Simulation summary

compound	symmetry	system	lab value	functional	atomic volume [Å³/atom]
CuPt12Re3	P4/mmm	-	-	r2SCAN+rVV10	14.7
spinel CoFe2O4	Fd-3m	at 1.5 GPa	-	rigid-ion Morse (force field)	10.2
Pt2In3	P-3m1	-4.5% uniaxial strain along [0001]	-	r²SCAN	19.9
Hf2SSe3	Fmm2	-	-	rVV10	20.7
C10Br8	P2_1/c	-	C10Br8 (Pbcn): volume = 20.44 Å³/atom (100 K, diffraction)	PET-MAD-S 1.6+D3(BJ) (machine-learned potential)	21.2
Lu2O3	Cmcm	-	Lu2O3 (I213): volume = 14.02 Å³/atom (diffraction)	PBEsol	12.4
Ba2N6BrCl	Pm	-	-	PBEsol	19.3
PbBeS2	R-3m	at 1.5 GPa	-	PBEsol	17.7
NiAs-type TiTe	P63/mmc	at 4.5 GPa	TiTe (P63/mmc) at ambient pressure: volume = 20.34 Å³/atom (diffraction)	N12	18.9
Ca2TcO4	I4/mmm	-	-	PBEsol	12.4
Ca2V3O8	C2/m	-1.5% biaxial strain in the (001) plane	-	HSE06	11.8
C9H3Cl2NO2S	C2/c	under 1.5 GPa	C9H3Cl2NO2S (C2/c) at ambient pressure: volume = 13.11 Å³/atom (120 K, diffraction)	HSE06+D3	12.1
InZn6O8	Fm-3m	-	-	PBEsol	14.0
In4N2PAs	Amm2	-	-	PET-MAD-S 1.6 (machine-learned potential)	20.7
AlCa3N3	Cmcm	-	-	PBEsol	15.5
RhNb	Pmma	-	RhNb (P4/mmm): volume = 15.38 Å³/atom (diffraction)	SOGGA	15.2